Calculated properties

[LDA] Ag2 Ba1 S2 Se1 Sn1 Te1 in No. 1: theoretical band gap = 0.62 eV
[PBEsol] B1 C1 Co2 Rh2 Y4 in No. 139, -1.5% [001] uniaxial strain: theoretical band gap = 0.00 eV
[LDA] C16H30Si2 in No. 2, at a pressure of 2 GPa: theoretical band gap = 3.46 eV
[HSE06+D3(BJ)] In1 Sb1 Se1 Te2 in No. 160: theoretical band gap = 0.55 eV
[r²SCAN] Fe-Co-Pt compound Fe4CoPt3 in No. 123, constrained to the Fe4CoNi3 lattice: theoretical band gap = 0.00 eV
[HSE06+D3] Hf3 S5 Se1 in No. 8, applied [010]–[100] shear of +1.5%: theoretical band gap = 1.67 eV; vs experimental value: unstrained Hf3 S5 Se1 (alloy, P-3m1): band gap = 1.73 eV (300 K, optical absorption edge)
[GW (G0W0@r2SCAN)] AuCl3 (gold chloride) in No. 14, at a pressure of 2 GPa: theoretical band gap = 2.88 eV
[HSE06] Ba6Ni5O15 (barium nickel oxide) in No. 155, +2% biaxial strain in (10-10), no Poisson relaxation: theoretical band gap = 2.44 eV
[HSE06] Rb3NiH6 (rubidium nickel hydride) in No. 225: theoretical band gap = 0.00 eV
[HSE06] Ba2IrPtSe6 (barium iridium platinum selenide) in No. 225: theoretical band gap = 0.00 eV
[PBEsol] Mg3 Se5 Te1 Zn3 in No. 156, constrained to the Cd3Zn3Se5Te lattice: theoretical band gap = 0.77 eV
[HSE06] LaInCaTe3 (lanthanum indium calcium telluride) in No. 63: theoretical band gap = 1.66 eV
[LDA] C4 Cl3 Co1 O4 Pb1 in No. 146, constrained to the C4Cl3CoO4Ge lattice: theoretical band gap = 1.93 eV
[SCAN] LiAlSe2 (lithium aluminum selenide) in No. 122, -1.6% [100] uniaxial strain: theoretical band gap = 3.55 eV; vs experimental value: unstrained LiAlSe2 (Pna21): band gap = 3.6 eV (powder, optical band gap)
[HSE06] Tl2MnSnTe4 (thallium manganese tin telluride) in No. 121: theoretical band gap = 1.10 eV
[SCAN] KBaHgSb (potassium barium mercury antimonide) in No. 215: theoretical band gap = 1.02 eV
[SCAN+rVV10] Cu-Pb compound Cu8Pb in No. 139, constrained to the Cu8Ge lattice: theoretical band gap = 0.00 eV
[rev-vdW-DF2] Br2 Ca3 Fe2 O5 in No. 139, (001)-plane biaxial strain: -4.5%: theoretical band gap = 0.00 eV
[HSE06] Pb3 Se1 Te2 in No. 164: theoretical band gap = 0.96 eV
[r²SCAN] Sc-Ti-Cu compound Sc2TiCu in No. 123, -1% [001] uniaxial strain: theoretical band gap = 0.00 eV
[optB88-vdW+SOC] Cr-Ru-Ga compound Cr2Ru3Ga in No. 123: theoretical band gap = 0.00 eV
[r²SCAN] KHg2F5 (potassium mercury fluoride) in No. 71 (remark: doubtful): theoretical band gap = 1.89 eV
[HISS+SOC] TaV2Ni6Hg3 in Cmmm: theoretical band gap = 0.00 eV
[HSE06] S2 Se2 Sn7 Te3 in No. 12: theoretical band gap = 0.00 eV
[r²SCAN] Fe-Ru-Pt-Au compound FeRuPtAu5 in No. 25: theoretical band gap = 0.00 eV
[HISS] Gd-Pt-Hg-Ga compound Gd4PtHg2Ga in No. 47, -1.5% [010] uniaxial strain: theoretical band gap = 0.00 eV
[HSE06] VSn2PtTe8 (vanadium tin platinum telluride) in No. 164: theoretical band gap = 0.00 eV
[r2SCAN+D3(BJ)] TaS2 (tantalum sulfide) in No. 166, -1% [11-20] uniaxial strain: theoretical band gap = 0.00 eV
[r²SCAN] ordered Ge0.25Si0.75O2 in No. 10, constrained to the SnSi3O8 lattice: theoretical band gap = 3.69 eV
[r²SCAN] Ti-Co compound TiCo3 in No. 166, constrained to the WCo3 lattice (remark: doubtful): theoretical band gap = 0.00 eV
[HSE06] La-In compound LaIn2 in No. 65: theoretical band gap = 0.00 eV
[SCAN+rVV10] GeSiO3 in P2/c, on the lattice of SnSiO3: theoretical band gap = 3.67 eV